First-principles data

DFT-LDA run on ordered Cd0.8Hg0.2S (space group Imm2, orthorhombic), +3% biaxial strain in the (001) plane finished: calculated minimum direct energy gap = 0.366 eV
r2SCANh run on GeCSe4 (space group Cc, monoclinic) finished: calculated minimum direct energy gap = 2.024 eV
AM05 run on CuNiSeTe (space group R3m, rhombohedral), at 4 GPa finished: calculated band gap = 0.00 eV
MACE-MPA-0 (machine-learned potential) run on L12 CuNi3, at 6 GPa (remark: without LO-TO splitting) finished: highest Γ-point phonon frequency = 282 1/cm
DFT (PBE) run on copper(I) phosphide (space group P-3m1, trigonal) finished: formation energy from the elements = 0.01 eV/atom [expt.: Cu3P (P63cm): formation enthalpy = -152.3 kJ/mol (298 K)]
MACE-MPA-0 (machine-learned potential) run on ordered Sr0.5Ca0.5O (space group P4/mmm, tetragonal) finished: formation energy from the elements = -2.93 eV/atom
DFT (PBEsol) run on Y2Mn2O7 (space group Fd-3m), +1.5% biaxial strain in the (001) plane, other dimensions held (remark: doubtful) finished: harmonic mean of the directional hole effective masses = 1.939 mₑ
rigid-ion Morse (force field) run on octalithium silicate (space group P63cm, hexagonal), +1.5% shear strain between [11-20] and [1-100] finished: strain energy = 0.263 meV per atom, shear stress = 0.607 GPa
DFT (PBEsol) run on KSn2 (space group Fd-3m, cubic) (remark: doubtful) finished: formation energy from the elements = -0.23 eV/atom
DFT (PBEsol) run on ordered Ga0.5Al0.5N (space group Pm, monoclinic) finished: calculated minimum direct energy gap = 2.329 eV
WC run on Mg7Mn (space group Fm-3m, cubic) (remark: not the ground state) finished: average DOS within approximately ±0.2 eV of the Fermi level = 0.684 states/eV per atom, DOS spin polarization near E_F = -38.41 %, largest atomic spin magnetic moment = 3.825 μ_B
DFT (PBEsol) run on Rh5B4 (space group P63/mmc, hexagonal), -1% uniaxial strain along [11-20] (remark: doubtful) finished: average DOS within approximately ±0.4 eV of the Fermi level = 0.327 states/eV per atom
PBE0@PBE run on kesterite Ag2ZnSiSe4, +2% uniaxial strain along [100], other dimensions held finished: calculated minimum direct energy gap = 2.368 eV
rev-vdW-DF2 run on Pt3SSe5 (space group P3m1, trigonal) finished: unit cell dimension a = 3.750 angstrom, lattice parameter c = 14.89 angstrom, crystal density = 9.267 g cm⁻³, mean nearest-neighbour distance = 2.514 angstrom
r2SCAN meta-GGA run on IrCo2Ni (space group P4/mmm, tetragonal) finished: net magnetic moment μ = 1.38 μB per atom
DFT (PBE) run on Ga2B2N3Sb (space group Amm2, orthorhombic), on the lattice of Al2B2N3Sb finished: average DOS within approximately ±0.2 eV of the Fermi level = 0.227 states/eV per atom
PW91 run on cubic perovskite PbMoO3 finished: calculated band gap = 0.00 eV
DFT (PBE) run on hexagonal-diamond germanium, -1.2% biaxial strain in the (0001) plane (remark: without LO-TO splitting) finished: highest Γ-point phonon frequency = 286 1/cm [expt.: unstrained Ge (4-layer polytype, P63/mmc): highest zone-centre phonon = 299 cm⁻¹ (powder, Raman)]
DFT (PBEsol) run on CaPbZr2S6 (space group Pmm2, orthorhombic) finished: unit cell dimension a = 4.889 angstrom, b lattice parameter = 9.807 angstrom, lattice parameter c = 5.207 angstrom, crystal density = 4.138 g cm⁻³, mean nearest-neighbour distance = 2.509 angstrom
DFT (PBEsol) run on YSc3AlInN6 (space group Pmm2, orthorhombic) finished: unit cell dimension a = 3.194 angstrom, b lattice parameter = 4.576 angstrom, lattice parameter c = 9.526 angstrom, crystal density = 5.363 g cm⁻³, mean nearest-neighbour distance = 2.221 angstrom
vdW-DF-C09 run on GeHf2O6 (space group C222, orthorhombic) finished: calculated band gap = 4.35 eV
DFT (PBE) run on RuAl2N3 (space group Pmmn) finished: average DOS within approximately ±0.4 eV of the Fermi level = 0.325 states/eV per atom
HSE06@PBE run on KLaSn2O6 (space group P4/mmm, tetragonal), +1.5% biaxial strain in the (110) plane finished: calculated minimum direct energy gap = 3.757 eV
RPBE run on rock-salt HfC (space group Fm-3m) finished: average volume per atom = 12.8 Å³/atom